Simulation summary

1. Zr3NiO (Cmcm), +0.5% uniaxial strain along [100]: r2SCAN meta-GGA DOS within ~0.2 eV of EF 0.667 states/eV per atom, E(ε) − E(0) 0.263 meV/atom, uniaxial stress σ (positive in tension) 1.105 GPa
2. Cs₂TlAlCl₆ (Fm3̄m, no. 225), (111) in-plane biaxial strain of -1.5%: PET-OMat-S+D3(BJ) (machine-learned potential) E(ε) − E(0) 1.079 meV/atom, mean in-plane stress σ∥ (positive = tensile) -0.361 GPa
3. In₂O₃ (C2/m, no. 12), (001) biaxial strain, ε∥ = +3%, ε⊥ = 0: r2SCAN meta-GGA calculated direct gap Eg,dir 1.058 eV; vs experimental value: unstrained In2O3 (Ia-3): optical gap = 3.7 eV (roughly, the onset of strong absorption, above a weak onset, at an unstated temperature)
4. Cu4S3Se (P-4m2): MACE-MPA-0 (machine-learned potential) single-crystal elastic constant C44 34.25 GPa, Poisson's ratio from the Hill-averaged bulk and shear moduli 0.367, polycrystalline longitudinal sound velocity 4.617 km/s, S-wave velocity of the polycrystalline material 2.118 km/s, elastic Debye temperature θD 267.5 K